crystal & symmetry & case & method & remark & highest optical phonon frequency at Γ [1/cm] & measured \\
\hline
PbGe$_2$Si$_5$ & Pmm2, orthorhombic & - & GFN1-xTB (tight binding) & without LO-TO splitting & 425 & - \\
MgZnSi2Sb3P & P1 & +0.8% uniaxial strain along [001] & DFT (PBEsol) & without LO-TO splitting & 424 & - \\
BaSrCa$_2$Sb$_2$O & I4mm, tetragonal & - & r2SCAN meta-GGA & without LO-TO splitting & 305 & - \\
Ba$_3$SrO$_4$ & Pm$\bar{3}$m, cubic & sheared by +1.5% between the [110] and [001] axes & DFT (PBEsol) & without LO-TO splitting & 219 & - \\
Ga$_2$S$_2$Te & I4$_1$md, tetragonal & - & PET-OMAD-S (machine-learned potential) & without LO-TO splitting & 373 & - \\
LiSrAs & P6$_3$/mmc, hexagonal & - & DFT (PBEsol) & without LO-TO splitting & 391 & - \\
galena (PbS) & Fm-3m & -2% biaxial strain in the (111) plane & DFT-LDA & without LO-TO splitting & 96 & unstrained PbS (Fm-3m): highest zone-centre phonon 65.04 cm⁻¹ (300 K, zone-centre TO phonon) \\
InTeS & Cmcm, orthorhombic & pressure: 4.5 GPa & DFT (PBEsol) & doubtful: the k-mesh, or the interpolation on it, may be too coarse; without LO-TO splitting & 263 & - \\
HgF (mercury(I) fluoride) & I4/mmm, tetragonal & - & DFT-LDA & without LO-TO splitting & 351 & - \\
K3Cd2Cl7 & I4/mmm & - & r2SCAN meta-GGA & without LO-TO splitting & 257 & - \\
Mg$_2$Rh$_3$In & Cmmm, orthorhombic & -0.75% [100] uniaxial strain & DFT (PBEsol) & without LO-TO splitting & 312 & - \\
V2Ni & Fmmm & - & HSE06 hybrid DFT & without LO-TO splitting & 312 & - \\